Crystal; Space group; Case; Functional; Remark; Result; experimental value
C; P4₃2₁2; -; r²SCAN; -; atomic volume 6 Å³ per atom; C (Fd-3m): volume = 5.67 Å³/atom (293 K, diffraction)
MoCr₂Ge; Ama2; -; MACE-MPA-0 (machine-learned potential); -; atomic volume 13 Å³ per atom; -
Zr₄Pt₂NiPd; P1; P1-type order, 56% pairs of dissimilar atoms; r2SCAN+rVV10; doubtful: it includes the strain energy of another functional's geometry; ΔHf -0.9 eV atom⁻¹; -
Ti₂CrIr₂CuGa₂; P4̄m2; P4̄m2-type order, 100% pairs of dissimilar atoms; GGA-PBEsol; -; calculated energy band gap 0.0 eV; -
HfCr₄Ga₃; P4/mmm; -; r²SCAN; without LO-TO splitting; top zone-centre optical mode 247 1/cm; -
Sr₃CoZnO₆; R3̄c; ferromagnetic; r²SCAN; -; "lattice constant a 9.516 angstrom; unit-cell edge length c 10.84 angstrom; density 5.665 g cm⁻³; average nearest-neighbor distance ⟨dNN⟩ 2.094 angstrom"; Sr3CoZnO6 (K4CdCl6 type, R-3c): a = 9.552, c = 10.888 Å
C₁₈H₁₆Cl₂N₄O₂Te₂; P1̄; -; rVV10; -; calculated lowest direct bandgap 1.312 eV; -
HoFe3Cu2; P6/mmm; -; BLYP+U; -; "mean density of states in a window of roughly ±0.2 eV centred on EF 1.172 states/eV per atom; spin polarization near the Fermi level -53.41 %; largest atomic spin magnetic moment 3.661 μB"; -